Simulation summary

Crystal  Symmetry  Case  experimental value  Theory  Remark  Result
cubic Mo6CuAg  Pm-3  -  -  optB86b-vdW  doubtful: it includes the strain energy of another functional's geometry  formation energy from the elements 0.28 eV atom⁻¹
Ag2ZnSiS3Se  Cm  -  -  r2SCAN  -  formation energy from the elements -0.56 eV atom⁻¹
Fr2NaH3  I4/mmm  -  -  r2SCAN  -  effective mass of electrons 0.71 mₑ
Ti3Zn2Si  P4/mmm  -  -  r2SCAN+SOC  -  volume 14.8 Å³ per atom
tetragonal In4As2PSb  I-4  -  -  SG4  -  wavenumber of the lowest-lying optical phonon at the Brillouin zone centre (negative if imaginary) 43.42 1/cm
Mg2SSe  P-4m2  -1.2% uniaxial strain along [001]  -  PET-MAD-S 1.6 (machine-learned potential)  -  energy relative to the unstrained structure 0.291 meV per atom; applied uniaxial stress (σ > 0 for tension) -0.323 GPa
trigonal In2Ga3AlAs6  P3m1  -  -  PET-MAD-S 1.6 (machine-learned potential)  -  formation energy from the elements -0.42 eV atom⁻¹
TiPdNiGa  F-43m  -  -  LDA (VWN)  -  mean density of states in a window of roughly ±0.2 eV centred on E_F 0.841 states/eV per atom; average electron speed at the Fermi level 2.811 10⁵ m/s
monoclinic ZrTe2S6  C2/m  -1% isotropic strain within the (001) plane  -  HSE06+D3(BJ)  -  computed smallest direct gap 1.290 eV; energy relative to the unstrained structure 1.210 meV per atom; ⟨σ_∥⟩ (tension positive) -0.890 GPa
monoclinic Cd3ZnSe3Te  Cm  at 4.5 GPa  -  r2SCAN0  -  volume 26.4 Å³ per atom
t-selenium  -  +1.6% isotropic strain within the (11-20) plane  unstrained Se (P3221): smallest direct gap 1.95 eV (at an unstated temperature)  HSE06+D3(BJ)  -  computed smallest direct gap 1.588 eV
monoclinic NbNi4Ga  C2/m  +1% isotropic strain within the (010) plane  -  r2SCAN  -  wavenumber of the lowest-lying optical phonon at the Brillouin zone centre (negative if imaginary) 111.2 1/cm